TiSi2-type TiGe2, +1% biaxial (001) strain at constant perpendicular cell length
functional: optB86b-vdW
density of states within about 0.2 eV of the Fermi level: 0.376 states/eV per atom
energy relative to the unstrained cell: 2.320 meV/atom
mean in-plane stress, positive in tension: 2.374 GPa

SrCa2SSe2 (Immm), (001)-plane biaxial strain: -2.4%
functional: r2SCAN meta-GGA
lattice constant a: 4.118 Å
lattice constant b: 5.829 Å
lattice constant c: 12.87 Å
density: 3.846 g/cm³
mean distance to the nearest neighbour: 2.918 Å
shortest distance from S to its first shell of neighbours: 2.915 Å

InAlAsBi (P-4m2)
functional: DFT (PBEsol)
elastic constant C44: 26.77 GPa
Poisson's ratio (Hill average): 0.305
longitudinal speed of sound in a polycrystal: 3.637 km/s
transverse speed of sound in a polycrystal: 1.928 km/s
elastic Debye temperature: 206.8 K

SiO2 (Ibam), (010)-plane biaxial strain: -2.4%
functional: PET-OMat-S (machine-learned potential)
volume: 13.2 Å³/atom
expt.: unstrained SiO2 (P3221): volume = 12.55 Å³/atom (diffraction)

Sr4TeSe3 (Pmmm)
functional: DFT (PBEsol)
static dielectric constant: 12.1

IrPdCuGa (F-43m), P = 5 GPa
functional: r2SCAN meta-GGA
remark: without LO-TO splitting
highest zone-center phonon: 223 cm-1

HfTiNbN3 (I4mm), P = 4.5 GPa
functional: DFT (PBEsol)
density of states within about 0.2 eV of the Fermi level: 0.381 states/eV per atom

β1-Cu3Al, (111)-plane biaxial strain: +1%
functional: DFT-LDA
calculated band gap: 0.00 eV

La2PdPt (Amm2)
functional: DFT (PBEsol)
resistivity at 300 K: 18.9 μΩ cm

Ca4SeTe3 (Cmmm), uniaxial strain ∥ [010]: +1.5%
functional: HSE06 hybrid DFT
calculated band gap: 2.36 eV

Y2RuAgC (P4/mmm)
functional: HISS
lowest optical phonon at the zone centre (negative if imaginary): 53.60 cm⁻¹

Ta2Pb (I4/mmm), -3.6% biaxial (110) strain at constant perpendicular cell length
functional: DFT-LDA
calculated band gap: 0.00 eV

YTiZr (P3m1)
functional: HSE06 hybrid DFT
volume: 24.0 Å³/atom

RbCdYBr5Cl (P1), uniaxial strain ∥ [001]: -1%
functional: DFT (PBEsol)
energy relative to the unstrained cell: 0.069 meV/atom
uniaxial stress, positive in tension: -0.062 GPa

Hf2PdCu2 (I4/mmm)
functional: SevenNet-l3i5 (machine-learned potential)
remark: without LO-TO splitting
highest zone-center phonon: 194 cm-1

TiRhAg2 (I4/mmm), at 4.5 GPa
functional: HSE06 hybrid DFT
volume: 15.2 Å³/atom

MnFeNi10 (C2/m)
functional: r2SCAN meta-GGA
magnetic moment: 1.14 μB/atom

In3PAsSb (P3m1)
functional: r2SCAN meta-GGA
density: 5.328 g/cm³
mean distance to the nearest neighbour: 2.636 Å
lattice constant a: 4.376 Å
lattice constant c: 10.75 Å
mean distance from the In site to its 4 nearest neighbours: 2.685 Å

MgInZn2 (Cmmm)
functional: r2SCAN meta-GGA
volume: 18.9 Å³/atom

RbAgTe (P6_3/mmc)
functional: LAK
calculated band gap: 0.94 eV

Mo2Zn (P-3m1)
functional: HSE06 hybrid DFT
bulk modulus: 217 GPa

SnPb7Si4 (P1)
functional: r2SCAN meta-GGA
volume: 30.6 Å³/atom

LaYO3 (P2_1/m), in the LaScO3 lattice
functional: HSE12s
calculated smallest direct gap: 4.970 eV

Sr4BaS5 (I4/mmm)
functional: r2SCAN meta-GGA
electron effective mass: 0.45 m_e

BaSrCa2Ni4Si4 (I4mm)
functional: HISS+SOC
calculated band gap: 0.00 eV

CsYSnCl6 (P312), (0001)-plane biaxial strain: -0.75%
functional: DFT (PBEsol)
mean electronic relative permittivity: 2.932
long-wavelength refractive index (mean over directions): 1.712
birefringence (extraordinary less ordinary index): -0.170

AgCdI3 (C2/m)
functional: r2SCAN meta-GGA
shear modulus (Hill average): 5.20 GPa
Young's modulus (Hill average): 13.94 GPa
highest zone-centre vibration of the computed cell: 144.5 cm⁻¹
Poisson's ratio (Hill average): 0.340
longitudinal speed of sound in a polycrystal: 1.985 km/s
transverse speed of sound in a polycrystal: 0.978 km/s

BiSbO3 (Pna21), +3% uniaxial strain along [100], other dimensions held
functional: DFT (PBEsol)
static dielectric constant: 28.0

Mg2ZnCdTe4 (Pm)
functional: r2SCAN meta-GGA
static dielectric constant: 8.8

RaCd2Sb2 (P-3m1), P = 2 GPa
functional: DFT-LDA
density of states within about 0.2 eV of the Fermi level: 0.049 states/eV per atom

Sr3Ca3Pt3AgAu2 (C2)
functional: r2SCAN meta-GGA
density of states within about 0.4 eV of the Fermi level: 0.371 states/eV per atom
highest zone-centre vibration of the computed cell: 182.0 cm⁻¹
energy of mixing from SrCaPtAu and SrCaPtAg in the Amm2 structure: -0.968 meV/atom

Hg4Be3Se2Te5 (R3m)
functional: r2SCAN meta-GGA
formation energy: -0.26 eV/atom